Compound & Symmetry & Case & Functional & Remark & Result & experiment \\
\hline
Pb2Sn2SeTe3 & R-3m & - & r²SCAN & - & G_VRH 28.38 GPa; isotropic Young's modulus in the Voigt–Reuss–Hill (VRH) scheme 70.26 GPa; elastic stiffness constant C11 80.37 GPa; elastic stiffness constant C12 20.76 GPa; elastic stiffness constant C13 33.21 GPa & - \\
C14 Zn2Ti & No. 194 & (10-10) surface plane, 4.3 Å thin film & HSE & - & calculated bandgap energy 0.00 eV & - \\
CsCl-type PtSc & - & - & r²SCAN+SOC & - & density of states within about 0.2 eV of the Fermi energy 0.486 states/eV per atom; mean Fermi velocity ⟨v_F⟩ 8.256 10⁵ m/s & - \\
SnAlS2 & No. 140 & - & r²SCAN & - & average volume per atom 23.9 A^3/atom & - \\
Ba6Ni5O15 & R32 & Se substituting for Ni (site 2 of 3), 1 in 5 & r²SCAN & - & calculated max. energy gap near E_F 1.060 eV; calculated electronic gap between occupied and empty levels 1.060 eV & - \\
NaSr3Sb2H & Immm & (100) surface, 7.1 Å film & GGA-PBEsol & - & calculated bandgap energy 0.00 eV & - \\
RuTa2 & No. 139 & (001) surface plane, 19.3 Å thin film & GGA-PBEsol & - & surface energy γ 3.79 J m⁻² & - \\
ordered CdSe0.75Te0.25 & No. 8 & - & LAK & doubtful: it includes the strain energy of another functional's geometry & enthalpy of formation -0.75 eV per atom & - \\
PbZnYb & No. 186 & (10-10) surface plane, 4.1 Å thin film & MACE-MPA-0 (machine-learned potential) & - & surface energy γ 0.75 J m⁻² & - \\
CdGeO3 ilmenite & R-3 & - & GGA-PBEsol & - & average volume per atom 11.4 A^3/atom & CdGeO3 (C2/c): volume 13.41 Å³/atom (diffraction) \\
AsP3 & No. 6 & freestanding sheet, layer count 3 & DFT-LDA & doubtful & valence band maximum below the vacuum level 4.83 eV & - \\
CaMgTaN3 & P21/m & (100) surface, 11.5 Å film & vdW-DF2 & doubtful: it includes the strain energy of another functional's geometry & surface energy γ 2.14 J m⁻² & - \\
SnPt2Sc & No. 194 & Ga dopant on a Sn site (GaSn), 1 out of 8 & r²SCAN & - & ΔE_sub -0.28 eV & - \\
AuCu3-type Sn3Y & No. 221 & - & r²SCAN & - & average volume per atom 25.9 A^3/atom & - \\
HfGe2SiO8 & No. 12 & neutral Ge vacancy defect (VGe), simulation box of 24 atoms & GGA-PBEsol & - & calculated max. energy gap near E_F 2.398 eV; calculated electronic gap between occupied and empty levels 0.000 eV & - \\
ordered PbHf2.5Zr0.5O7 & No. 6 & - & r²SCAN & - & hole conductivity effective mass (directional harmonic mean) 2.158 mₑ; PbZr3O7–PbHf3O7 mixing energy (P21/m endmembers as reference) -0.337 meV/atom & - \\
Pd7Fe & No. 225 & neutral Pd vacancy defect (VPd) (next to 12 Pd), supercell of 32 atoms, under iron-rich conditions & N12 & doubtful: it includes the strain energy of another functional's geometry & E_form 1.67 eV & - \\
ordered Cs0.5K0.5C & No. 62 & (010) surface plane, 5.9 Å thin film & HISS & doubtful: it includes the strain energy of another functional's geometry & surface energy γ 0.22 J m⁻² & - \\
Hf4Co7Ge6 & Im-3m & Ni substituting for Co (6-fold site), 14.3% Ni & GGA-PBEsol & - & density of states within about 0.4 eV of the Fermi energy 0.581 states/eV per atom & - \\
Sc5NO5 & No. 12 & (100) surface plane, 9.4 Å thin film & r²SCAN & - & density of states within about 0.2 eV of the Fermi energy 0.512 states/eV per atom & - \\
Be4Sn4P4BiSb3 & No. 1 & - & HSE & - & ρ 5.304 g/cm3; ⟨d_NN⟩ 2.347 angstrom; cell parameter a 7.014 angstrom; length of lattice vector b 7.021 angstrom; length of lattice vector c 8.139 angstrom; average distance between Bi and its 2 nearest neighbours 2.528 angstrom & - \\
Al6Fe6Cu3Mn & No. 5 & - & GGA-PBEsol & - & enthalpy of formation -0.18 eV per atom & - \\
Sr2Nb2O7 & Cmc21 & - & DFT-LDA & - & calculated bandgap energy 2.60 eV & band gap 3.9 eV (layered perovskite) \\
Fe2Co5Ni3 & P3m1 & - & HSEsol & - & density of states within about 0.4 eV of the Fermi energy 0.393 states/eV per atom; spin polarisation in the vicinity of the Fermi level -48.99 %; largest atomic spin magnetic moment 3.036 μB & - \\
ZrBi & P213 & neutral N interstitial, 32-atom cell & r²SCAN & - & density of states within about 0.4 eV of the Fermi energy 0.453 states/eV per atom & - \\
monoclinic wolframite-type CuWO4 & P2/c & (001) surface, 7.5 Å film & HSE & not the ground state & surface energy γ 0.80 J m⁻² & - \\
Zn3Mo & No. 221 & (111) surface plane, 4.4 Å thin film & rev-vdW-DF2 & doubtful & density of states within about 0.2 eV of the Fermi energy 1.142 states/eV per atom & - \\
ordered In0.25Al0.75As0.5Sb0.5 & No. 156 & Ge dopant on an As site (GeAs) (next to 4 Al), 1 out of 8 & HSE & - & calculated max. energy gap near E_F 0.803 eV; calculated electronic gap between occupied and empty levels 0.000 eV & - \\
Ti2Pd2GaBi & I-42d & neutral Ti-on-Pd antisite, 24-atom cell & HSE & doubtful: the moment doesn't fit the electron count, so bands are partly filled on this k-mesh & calculated electronic gap between occupied and empty levels 0.000 eV; net spin magnetization integrated over the cell 4.5 μB; largest atomic spin magnetic moment 1.285 μB & - \\
AlZnPdTi & No. 216 & (110) surface plane, 4.4 Å thin film & GGA-PBEsol & - & density of states within about 0.2 eV of the Fermi energy 1.123 states/eV per atom & - \\
Al3Np & No. 221 & neutral Np antisite on the Al site (NpAl), simulation box of 32 atoms & vdW-DF2 & doubtful: the moment doesn't fit the electron count, so bands are partly filled on this k-mesh & net spin magnetization integrated over the cell 0.642 μB; largest atomic spin magnetic moment 3.629 μB & - \\
Bi2ZnLa6 & No. 189 & (10-10) surface plane, 7.5 Å thin film & HISS & - & E_vac − E_F 2.57 eV & - \\